Calculated properties

DFT (PBEsol) gives KSnAs in P3m1 a c13 of 15.03 GPa, a c33 of 39.00 GPa, a c44 of 13.12 GPa, a Poisson's ratio from the Hill-averaged bulk and shear moduli of 0.262, a longitudinal acoustic velocity (polycrystalline average) of 3.419 km/s and an aggregate shear-wave velocity VS of 1.941 km/s.

DFT (PBEsol) gives Ru3WO8 in Immm an aggregate shear-wave velocity VS of 3.380 km/s and a Debye temperature derived from elastic moduli of 515.5 K.

DFT (PBEsol) predicts that KCa2InI6 in R3 (remark: without LO-TO splitting) has a top zone-centre optical mode of 178 cm^-1.

r2SCAN+rVV10 gives hexagonal MoP (+2% (11-20) biaxial strain) an electronic density of states near the Fermi level (within about 0.2 eV) of 0.377 states/eV per atom, a mean Fermi velocity ⟨vF⟩ of 6.347 10⁵ m/s, a direction-averaged ωp of 5.450 eV, a bulk resistivity × MFP, directional mean of 11.53 10⁻¹⁶ Ω m², a total energy per atom referenced to zero strain of 17.09 meV/atom and an average in-plane stress (σxx + σyy)/2 (tensile > 0) of 9.368 GPa.

DFT (PBEsol) predicts that CaCuZnAl in R3m has an electron-phonon resistivity at 300 K of 12.1 μΩ cm.

DFT (PBEsol) gives ordered In0.25Ga0.75Sb in Cm a calculated VBM–CBM gap of 0.00 eV. In the lab, In0.25Ga0.75Sb (alloy, F-43m) shows a band gap of 0.5 eV (polycrystal, 300 K, electrical and optical).

MACE-MPA-0 (machine-learned potential) gives CaNi2Si2N in I4/mmm a Voigt–Reuss–Hill shear modulus of 33.12 GPa, an isotropic Young's modulus in the Voigt–Reuss–Hill (VRH) scheme of 87.96 GPa, a c11 of 94.82 GPa, a c12 of 57.09 GPa, a c13 of 85.19 GPa and a c33 of 211.6 GPa.

r2SCAN meta-GGA gives AlBN2 in P-4m2 (-4.5% uniaxial strain along [100], other dimensions held) a calculated direct band gap of 3.381 eV.

BEEF-vdW predicts that PtRh4Au4 in I4/mmm has a net spin moment of 0.42 Bohr magnetons per atom.

PET-OMat-S (machine-learned potential) predicts that Nb3VSn2 in Amm2 has an atomic volume of 18.7 A^3/atom.

GFN1-xTB (tight binding) predicts that wurtzite InAs in P63mc (uniaxially strained by -1.6% along [0001]) (remark: without LO-TO splitting) has a top zone-centre optical mode of 236 cm^-1. Experiment gives InAs (P63mc) a highest zone-centre phonon of 217.2 cm⁻¹ (nanostructure, 78 K, Raman scattering).

HSE06 hybrid DFT predicts that MgIn2Sc3Cu6 in Immm has a calculated VBM–CBM gap of 0.00 eV.

DD-PBE0 predicts that zinc-blende CdS in F-43m (+2% biaxial strain in the (111) plane) has a calculated direct band gap of 1.929 eV. In experiments on unstrained CdS (zincblende, F-43m), the band gap is 2.4 eV (300 K, direct).

SOGGA predicts that Pt3Cu in Cmmm (remark: doubtful) has a mean Fermi velocity ⟨vF⟩ of 4.785 10⁵ m/s.

r2SCAN meta-GGA gives ordered Mg0.25Zn0.75O in P-4m2 a static relative permittivity of 8.0.

HSE06 hybrid DFT gives ordered RhCd0.5Hg1.5 in Cmmm ([010] axis strained by +3%, remaining dimensions unchanged) an electronic density of states near the Fermi level (within about 0.2 eV) of 0.275 states/eV per atom, a total energy per atom referenced to zero strain of 7.322 meV/atom and a σ_uniaxial (tensile > 0) of 4.111 GPa.